Calculated properties

Nb2S6W [C2/m], 2D slab, 2 monolayers by rVV10 -> theoretical band gap 0.00 eV
Pt5P2 [C2/c] by r²SCAN -> formation energy -0.44 eV per atom
V (vanadium) [Pm-3n], (001) facet, 6.5 Å thick film by r²SCAN -> mean distance to the nearest neighbour 2.400 Å, distance between the film's outermost nuclei 4.902 Å, shortest distance between two atoms 2.219 Å
GaHSiSr [P3m1], Sn_Ga center, 1 of 9 replaced by r²SCAN (remark: doubtful) -> mean distance from the doped site to its nearest neighbour 1.958 Å
AgCl2CoCs2I4 [C2/m] by SevenNet-l3i5+D3(BJ) (machine-learned potential) -> shear modulus (Hill average) 6.04 GPa, Young's modulus (Hill average) 15.85 GPa, highest zone-centre vibration of the computed cell 200.1 cm⁻¹, energy of mixing from Cs2AgCoCl6 and Cs2AgCoI6 in the P-3m1 structure 5.157 meV/atom, Poisson's ratio (Hill average) 0.313, longitudinal speed of sound in a polycrystal 2.135 km/s
Re2SSeTe2 [P-1], sheet, 1 layer by rVV10 -> formation energy -0.16 eV per atom
Sc3Sn2Zr [P-4m2], Nb_Zr center, 1 of 4 replaced by GGA-PBEsol -> density of states within about 0.4 eV of the Fermi level 0.843 states/eV per atom
MnSnTe4Tl2 [I-42m], neutral V_Mn center, 32-atom supercell by r²SCAN (remark: not the ground state) -> net spin moment of the cell 13.07 μB, largest spin moment on one atom 4.457 μB
As4BeCdSn2 [I-4] by PET-OMat-S+D3(BJ) (machine-learned potential) -> elastic constant C44 37.21 GPa, Poisson's ratio (Hill average) 0.296, longitudinal speed of sound in a polycrystal 4.195 km/s, transverse speed of sound in a polycrystal 2.256 km/s, elastic Debye temperature 256.8 K
AlCsH6KLi [F-43m] by HSE (remark: doubtful: the cell and its end members may not have kept one structure) -> energy of mixing from K2LiAlH6 and Cs2LiAlH6 in the Fm-3m structure 16.66 meV/atom
Ti6C5F [C2/m], neutral Ti vacancy (site 1 of 2), 36-atom cell, from the pure elements by DFT-LDA (remark: doubtful: it includes the strain energy of another functional's geometry) -> formation energy 6.95 eV
In2NiRh4Zn [P4/mmm], Ag_Zn center, 1 of 4 replaced by r²SCAN -> substitution energy 1.38 eV
CoLaN3 (010) surface [C2/m], 6.0 Å thick film by HSE -> theoretical band gap 0.80 eV
CoNi2Ta, slab model of the (100) surface, thickness: approx. 7 Å by GGA-PBEsol -> lattice constant a 3.622 Å, lattice constant b 7.215 Å, mean distance to the nearest neighbour 2.470 Å, height between the outermost atoms 5.388 Å
O5SbV [C2/c] by HSE -> theoretical widest gap near the Fermi level 3.490 eV, theoretical gap between filled and empty levels 3.490 eV
Al3Co2 [I4/mmm], neutral V_Al center (next to 9 Al and 5 Co), 25-atom supercell by DFT-LDA -> density of states within about 0.4 eV of the Fermi level 0.531 states/eV per atom, spin polarisation near the Fermi level 7.54 %, net spin moment of the cell 2.851 μB, largest spin moment on one atom 0.409 μB
F2Mn2OSe2Sr2 [I4/mmm], As_Se center, 1 of 8 replaced by SOGGA (remark: doubtful: it includes the strain energy of another functional's geometry) -> substitution energy 1.15 eV
Cd3SeTe2 [P-4m2] by r²SCAN -> lattice constant a 4.546 Å, lattice constant c 19.17 Å
C2GaSnZr4 [P-6m2], neutral Zr_Ga center, 32-atom supercell by r²SCAN -> density of states within about 0.4 eV of the Fermi level 0.407 states/eV per atom
Sr4Ru2CoNiSi4 [I-42m] by HSE -> bulk modulus 39 GPa
CuPd3Sr4 [Pm] by DFT-LDA -> theoretical band gap 0.00 eV
lonsdaleite (carbon) [P63/mmc] by GFN1-xTB (tight binding) -> volume 5.6 Å³ per atom [experiment: volume = 5.66 Å³/atom (diffraction)]
hexagonal chromium disilicide, Bi_Si center, 1 of 18 replaced by GAM -> net spin moment of the cell 0.935 μB, largest spin moment on one atom 0.270 μB
angelellite (As2Fe4O11) by HSE (remark: not the ground state) -> theoretical widest gap near the Fermi level 2.481 eV, theoretical gap between filled and empty levels 2.481 eV, largest spin moment on one atom 4.157 μB [experiment: ordered moment = 4.37 μB (for Fe, neutron powder diffraction)]
CaCu4MgSe6Si2Te2 [Cm] by HSE -> mean distance from Mg to its 4 nearest neighbours 2.705 Å, mean distance from Ca to its 4 nearest neighbours 2.887 Å
Ag2GeIn2Se6 [Cc], Bi_Ge center, 1 of 4 replaced by DFT-LDA (remark: doubtful: it includes the strain energy of another functional's geometry) -> substitution energy 1.82 eV
CCl2Eu2N2 [C2/m] by HSE12 -> net magnetic moment 2.00 μB per atom
Al16Ir7Ti6 [Fm-3m], As_Al center (13-fold site), 1 of 16 replaced by AM05 (remark: doubtful: it includes the strain energy of another functional's geometry) -> substitution energy 1.22 eV
Cu3SbTe3S [Cm] by r²SCAN -> density of states within about 0.4 eV of the Fermi level 0.372 states/eV per atom, energy of mixing from Cu3SbS4 and Cu3SbTe4 in the I-42m structure 19.33 meV/atom
CoRuV2 [P4/mmm] by HSE -> net magnetic moment 0.76 μB per atom
ZnAs2 (zinc diarsenide) [P43212], (001) facet, 14.5 Å thick film by HSEsol -> theoretical band gap 1.80 eV [experiment: bulk ZnAs2 (P21/c): band gap = 1.05 eV (a direct gap, at an unstated temperature, from exciton absorption spectra)]
Co3SiGe2 [P-3m1] by r²SCAN -> Poisson's ratio (Hill average) 0.365, longitudinal speed of sound in a polycrystal 5.688 km/s, transverse speed of sound in a polycrystal 2.622 km/s, elastic Debye temperature 388.2 K